- tetragonal TaRu (space group P4/nmm): PET-MAD-S 1.6 (machine-learned potential) heat of formation -0.20 eV/atom
- monoclinic MnAlB (space group C2/m): DFT (LDA) (remark: doubtful: it includes the strain energy of another functional's geometry) heat of formation -0.35 eV/atom
- trigonal NaCuMnTeSe (space group P3m1), superlattice period 1 + 1: DFT (LDA) (remark: doubtful: it includes the strain energy of another functional's geometry) heat of formation -0.24 eV/atom
- rocksalt MgSe (space group Fm-3m): PET-OMat-S (machine-learned potential) heat of formation -1.23 eV/atom; vs experiment: formation enthalpy -293 kJ/mol, or -1.52 eV/atom (powder, tabulated experimental enthalpy)
- trigonal Cs2MnCdBr6 (space group P-3m1), superlattice period 1 + 1: PET-OMat-S (machine-learned potential) heat of formation -1.40 eV/atom
- Ba2MoWO8 (space group I-4), 1 + 1 superlattice: DFT-PBEsol heat of formation -2.63 eV/atom
- tetragonal UCuP2 (space group P4/nmm): DFT-HSE06 (remark: doubtful: it includes the strain energy of another functional's geometry) heat of formation -0.92 eV/atom
- SnGeSi2C2 (space group I-4m2), 1 + 1 superlattice: DFT (LDA) (remark: doubtful: it includes the strain energy of another functional's geometry) heat of formation 0.43 eV/atom
- L12 TiIr3 (space group Pm-3m): DFT-r2SCAN heat of formation -0.78 eV/atom
- La4MgAgPb2 (space group P4/mmm), 1 + 1 superlattice: DFT-HSE06 heat of formation -0.52 eV/atom
- 3R-AgScO2: DFT-r2SCAN heat of formation -2.51 eV/atom
- TaNi3AlGa (space group Pmmm), 1 + 1 superlattice: r2SCAN-L (remark: doubtful: it includes the strain energy of another functional's geometry) heat of formation -0.40 eV/atom